Calculated properties

Crystal; Space group; System; Functional; Remark; ω_max(Γ) [cm^-1]; experiment
tetragonal NbCo₄Ge₅; No. 123; -; PET-OMat-S (machine-learned potential); without LO-TO splitting; 233; -
BaCd2P2; P-3m1; +3% biaxial strain in the (11-20) plane, other dimensions held; PET-OMAD-S (machine-learned potential); without LO-TO splitting; 239; unstrained BaCd2P2 (P-3m1): highest zone-centre phonon 262 cm⁻¹ (powder, Raman)
rhombohedral HfSi₄C₅; No. 160; -; MACE-MPA-0 (machine-learned potential); without LO-TO splitting; 811; -
Ca2IrAlO6; C2/m; -; MACE-MPA-0 (machine-learned potential); without LO-TO splitting; 704; -